{"formula": "trigonal Cu2GaAlO4", "sg": "#164", "xc": "PBE+U", "volume per atom [Å^3/atom]": 10.9}
{"formula": "CsCl-type CsBr", "sg": "Pm-3m", "xc": "r2SCAN+D3(BJ)", "volume per atom [Å^3/atom]": 39.4}
{"formula": "trigonal AgCuAl", "sg": "#156", "case": "-1.2% axial strain in the [0001] direction", "xc": "EAM (force field)", "volume per atom [Å^3/atom]": 15.3}
{"formula": "P-gold(I) bromide", "xc": "PBE+D3(BJ)", "volume per atom [Å^3/atom]": 27.3, "experiment": "volume = 28.02 Å³/atom (diffraction)"}
{"formula": "hexagonal TiAg", "sg": "#187", "case": "under an applied pressure of 7.5 GPa", "xc": "PET-OMat-S (machine-learned potential)", "volume per atom [Å^3/atom]": 16.2, "experiment": "TiAg (P4/mmm) at ambient pressure: volume = 17.17 Å³/atom (diffraction)"}
{"formula": "orthorhombic SnSiO4", "sg": "#65", "case": "under an applied pressure of 3 GPa", "xc": "LDA", "volume per atom [Å^3/atom]": 9.7}
{"formula": "anhydrite II (calcium sulfate)", "case": "biaxial ε_∥ = -1.6%, (001) plane", "xc": "r²SCAN", "volume per atom [Å^3/atom]": 12.3, "experiment": "unstrained CaSO4 (Cmcm): volume = 12.73 Å³/atom (diffraction)"}
{"formula": "Sc3GaN4", "sg": "P-3m1", "xc": "SevenNet-l3i5+D3(BJ) (machine-learned potential)", "volume per atom [Å^3/atom]": 12.7}
{"formula": "tetragonal In3GaTe4", "sg": "#97", "case": "biaxial ε_∥ = +3%, (001) plane", "xc": "LDA", "volume per atom [Å^3/atom]": 29.8}
{"formula": "orthorhombic TiSi2O6", "sg": "#21", "xc": "PET-OMat-S (machine-learned potential)", "volume per atom [Å^3/atom]": 16.0}
{"formula": "D019 Ti3Ga", "sg": "#194", "case": "-1.5% axial strain in the [11-20] direction", "xc": "rev-vdW-DF2", "volume per atom [Å^3/atom]": 16.0, "experiment": "unstrained Ti3Ga (P63/mmc): volume = 16.54 Å³/atom (diffraction)"}
{"formula": "orthorhombic Mg3ZnO4", "sg": "#44", "case": "-1% axial strain in the [100] direction", "xc": "PBE", "volume per atom [Å^3/atom]": 11.4}
{"formula": "rhombohedral LiAu3O2", "sg": "#166", "xc": "SevenNet-l3i5 (machine-learned potential)", "volume per atom [Å^3/atom]": 16.3}
{"formula": "cubic GeSi7", "sg": "#215", "case": "-1% axial strain in the [111] direction", "xc": "PBE", "volume per atom [Å^3/atom]": 20.6}
{"formula": "calcite calcium carbonate", "case": "under an applied pressure of 4 GPa", "xc": "MACE-MPA-0 (machine-learned potential)", "volume per atom [Å^3/atom]": 12.0, "experiment": "CaCO3 (R-3c) at ambient pressure: volume = 12.27 Å³/atom (diffraction)"}
{"formula": "bcc niobium", "xc": "CHGNet 0.3.0 (machine-learned potential)", "volume per atom [Å^3/atom]": 18.5, "experiment": "volume = 18.56 Å³/atom (diffraction)"}
{"formula": "InGaSc2N4", "sg": "Pm", "xc": "r²SCAN", "volume per atom [Å^3/atom]": 13.9}
{"formula": "rhombohedral Ga5P4As", "sg": "#160", "case": "under an applied pressure of 1 GPa", "xc": "MACE-MPA-0+D3(BJ) (machine-learned potential)", "volume per atom [Å^3/atom]": 20.5}
{"formula": "PbSi4C5", "sg": "R3m", "xc": "PET-MAD-S 1.6 (machine-learned potential)", "volume per atom [Å^3/atom]": 11.9}
{"formula": "tetragonal SmPd2Ga2", "sg": "#139", "case": "biaxial ε_∥ = -1%, (110) plane", "xc": "SevenNet-l3i5 (machine-learned potential)", "remark": "doubtful: it relaxed to a cell whose proportions differ from the given one's by over 8%", "volume per atom [Å^3/atom]": 19.1, "experiment": "unstrained SmPd2Ga2 (I4/mmm): volume = 18.52 Å³/atom (298 K, diffraction)"}
{"formula": "trigonal MgZn3O4", "sg": "#156", "xc": "BLYP", "volume per atom [Å^3/atom]": 12.7}
{"formula": "tetragonal MoPtSi", "sg": "#107", "xc": "PET-OMAD-S (machine-learned potential)", "volume per atom [Å^3/atom]": 14.1}
{"formula": "orthorhombic Ga3AlAs3Bi", "sg": "#38", "xc": "r²SCAN", "volume per atom [Å^3/atom]": 24.9}
{"formula": "cubic Ba2AlNbO6 (barium aluminum niobate)", "sg": "#225", "xc": "AM05", "volume per atom [Å^3/atom]": 12.6}